First-principles data

Task: estimate the DFT-PBE result for the (101) surface of β-MoGe2 in I4/mmm (12.4 Å film).
Answer: mean distance to the nearest neighbour 2.662 Å, distance between the film's outermost nuclei 11.25 Å and shortest distance between two atoms 2.630 Å

Task: estimate the PET-OMat-S (machine-learned potential) result for W3Ru3AlSi2 in P-62m.
Answer: shear modulus (Hill average) 91.33 GPa, Young's modulus (Hill average) 242.7 GPa, elastic constant C11 385.1 GPa, elastic constant C12 168.1 GPa, elastic constant C13 185.7 GPa and elastic constant C33 292.0 GPa

Task: estimate the DFT-PBEsol result for MnFe2Ni9 in P-3m1, no. 164.
Answer: lattice constant a 4.943 Å, lattice constant c 6.057 Å, density 9.003 g/cm³, mean distance to the nearest neighbour 2.462 Å and shortest distance between two atoms 2.458 Å

Q: What does DFT-PBE give for Zn5CdS2Se4 in R3, no. 146?
A: The theoretical band gap is 1.19 eV.

Task: estimate the PBEsol+D3 result for the (11-20) facet of In2PAs in R3m, no. 160 (6.3-Å-thick slab) (remark: doubtful: it includes the strain energy of another functional's geometry).
Answer: surface energy 0.80 J/m2

Task: estimate the DFT (r2SCAN) result for Pb replacing Mg (Pb_Mg) in C14 Laves phase MgZn2 (1/12 substitution).
Answer: density of states within about 0.4 eV of the Fermi level 0.249 states/eV per atom

Q: What does DFT-PBE give for a neutral Al-on-Cu antisite (site 1 of 2) in Cu3Al5 in Pmm2 (32-atom cell, Cu-rich)?
A: The defect formation energy is 0.53 eV.

Q: What does LAK give for a neutral Fe-on-S antisite (Fe_S) in marcasite FeS2 in Pnnm, no. 58 (24-atom supercell at +2% equibiaxial strain parallel to (001), Fe-rich growth conditions) (remark: doubtful: it includes the strain energy of another functional's geometry)?
A: The defect formation energy is 2.99 eV.

Task: estimate the r²SCAN+D3(BJ) result for a neutral Se-site vacancy (V_Se) (next to 2 Bi and 1 Sb) in BiSbSeTe2 in P1, no. 1 (30-atom supercell, elemental reference states) (remark: doubtful: it includes the strain energy of another functional's geometry).
Answer: defect formation energy 1.66 eV

Task: estimate the DFT (LDA) result for Ca2PtZn in Amm2, no. 38.
Answer: density of states within about 0.2 eV of the Fermi level 0.565 states/eV per atom and mean Fermi velocity 4.825 10⁵ m/s

Q: What does DFT-PBE give for zinc-blende SiSn?
A: The energy of formation is 0.15 eV/atom.

Task: estimate the DFT (r2SCAN) result for the (110) facet of B2 CoFe in Pm-3m, no. 221 (16.1-Å-thick slab).
Answer: work function 4.89 eV

Task: estimate the GW (G0W0 from PBE) result for K2PdBr4 in P4/mmm, no. 123.
Answer: theoretical band gap 3.30 eV
Measurements on it find an optical gap of 1.82 eV (single crystal, 8 K, optical absorption).

Q: What does DFT (r2SCAN) give for Ca3Hf3Sn2C2 in P-4m2, no. 115 (remark: doubtful: the average over energy may be far from the value at the Fermi level itself, and can even change the other way)?
A: The density of states within about 0.4 eV of the Fermi level is 0.454 states/eV per atom.

Q: What does DFT-PBEsol give for Mo in Im-3m?
A: The volume is 15.3 Å³/atom.
In the lab, it shows a volume of 15.58 Å³/atom (diffraction).

Task: estimate the MACE-MPA-0 (machine-learned potential) result for the (001) facet of TiO2-II (7.4-Å-thick slab).
Answer: surface energy 0.94 J/m2
Experiment gives TiO2 (rutile, P42/mnm) a mean surface energy of 2.2 J/m² (anhydrous surface).